First-principles data

[vdW-DF-cx] tetragonal Mo1 O6 W1 [#85], -2.25% [100] uniaxial strain: reciprocal of the direction-averaged inverse hole effective mass = 0.835 m_0, strain energy Es = 3.752 meV atom⁻¹, uniaxial normal stress (compression negative) = -4.066 GPa
[PBE+D3(BJ)] trigonal Bi1 C2 Nb1 [#156]: density of states N(E) averaged over approximately EF ± 0.4 eV = 0.354 states/eV per atom
[DFT (PBE)] hexagonal Hf1 Mo3 N6 Nb2 [#187], 17% unlike-species pairs, P-6m2 ordering: density of states N(E) averaged over approximately EF ± 0.4 eV = 0.472 states/eV per atom
[DFT (PBEsol)] rhombohedral Cd1 Mg1 Se2 [#160], using the MgZnSe2 cell parameters (remark: without LO-TO splitting): ω_max(Γ) = 328 cm^-1
[DFT (PBE)] trigonal Al7 Ga1 N8 [#156]: calculated smallest valence-to-conduction band gap at the same k-point = 3.615 eV
[DFT-LDA] Ga3AlSb4 [Pc]: energy relative to the Pmm2 ordering = 0.010 meV atom⁻¹
[PBEsol0] orthorhombic Pd3 Rb2 Se4 [#70]: calculated smallest valence-to-conduction band gap at the same k-point = 2.645 eV
[DFT (PBEsol)] Zr2Se3Te, sheet: VBM depth below vacuum = 5.7 eV
[DFT (PBEsol)] CaTiCd4Sb4 [P2/m]: average volume per atom = 26 Å³ per atom
[DFT (PBE)] orthorhombic STO [#74], biaxially strained by -2.4% in the (001) plane (remark: without LO-TO splitting): ω_max(Γ) = 822 cm^-1 [lab value: unstrained SrTiO3 (cubic perovskite, Pm-3m): highest zone-centre phonon = 546.1 cm⁻¹ (single crystal, 300 K, FTIR reflectivity)]
[DFT (PBE)] SnGeSb4Te8, sheet, +1.6% uniaxial strain in its plane, at right angles to a shortest lattice vector: strain energy Es = 1.294 meV atom⁻¹, uniaxial stress as force per unit width (positive for tension) = 1.152 N/m
[DFT (PBE)] hexagonal Mo1 N2 Ta1 [#187]: mass per unit volume = 11.98 g/cm^3, average nearest-neighbor distance ⟨dNN⟩ = 2.211 Å, unit-cell parameter a = 2.918 Å, c-axis lattice parameter = 5.732 Å, average distance from the Ta site to its 6 nearest neighbors = 2.213 Å
[DFT (PBEsol)] tetragonal Cu4 S4 Ti1 [#121]: unit-cell parameter a = 5.357 Å, c-axis lattice parameter = 10.47 Å, mass per unit volume = 4.755 g/cm^3, average nearest-neighbor distance ⟨dNN⟩ = 2.287 Å, shortest center-to-vertex distance in the Ti coordination polyhedron = 2.282 Å, first-shell Ti bond distance (max.) = 2.282 Å
[PBE+D3] monoclinic Al1 As3 Ga1 In1 [#8]: lowest Γ-point phonon frequency excluding acoustic modes (imaginary reported as negative) = 59.14 cm^-1
[PET-OMat-S (machine-learned potential)] Ru4HfNbSi4 [P4/mmm]: bulk modulus K = 197 GPa
[GFN1-xTB (tight binding)] rhombohedral As2 B5 P3 [#160]: lowest Γ-point phonon frequency excluding acoustic modes (imaginary reported as negative) = 110.9 cm^-1